Simulation summary

hybrid DFT (HSE06) gives TiGa2F8 (No. 12) a theoretical largest energy gap near the Fermi level of 3.169 eV and a theoretical ε(lowest unoccupied) − ε(highest occupied) of 3.169 eV.

DFT (r2SCAN) predicts that ordered ZnS0.5Se0.5 (No. 1) has a theoretical largest energy gap near the Fermi level of 2.177 eV and a theoretical ε(lowest unoccupied) − ε(highest occupied) of 2.177 eV.

r2SCAN0 gives Sb substituting for Bi in Bi2Se3 (R-3c) (1 in 12) a theoretical largest energy gap near the Fermi level of 1.689 eV and a theoretical ε(lowest unoccupied) − ε(highest occupied) of 1.689 eV. Experimentally, undoped Bi2Se3 (tetradymite type, R-3m) has a band gap of 0.28 eV.

hybrid DFT (HSE06) predicts that neutral antisite Br on the Ag sublattice (4-fold site) in CsAgBr2Cl (No. 139) (supercell size: 30 atoms) has a theoretical largest energy gap near the Fermi level of 2.266 eV, a theoretical ε(lowest unoccupied) − ε(highest occupied) of 0.000 eV and a max. atomic spin moment m_s of 0.184 μB.

revTPSS gives Ge5Si11 (P3m1) a theoretical largest energy gap near the Fermi level of 0.247 eV and a theoretical ε(lowest unoccupied) − ε(highest occupied) of 0.247 eV.

hybrid DFT (HSE06) predicts that a Si-on-Al substitution in AlB2N3 (No. 186) (12.5% Si-doped) has a theoretical largest energy gap near the Fermi level of 4.280 eV, a theoretical ε(lowest unoccupied) − ε(highest occupied) of 0.000 eV, a total magnetization of the cell of 1 μB and a max. atomic spin moment m_s of 0.051 μB.

HSE03 gives a P-on-O substitution (2-fold site) in hexagonal lithium potassium sulphate (1 of 24 replaced) (remark: doubtful: the run may have ended in a false, metastable or unconverged electronic or spin state) a theoretical largest energy gap near the Fermi level of 3.832 eV and a theoretical ε(lowest unoccupied) − ε(highest occupied) of 0.000 eV.

hybrid DFT (HSE06) predicts that K2NiF4-type strontium orthotitanate has a theoretical largest energy gap near the Fermi level of 3.510 eV and a theoretical ε(lowest unoccupied) − ε(highest occupied) of 3.510 eV. In the lab, it shows a band gap of 3.52 eV (powder, 295 K, diffuse reflectance).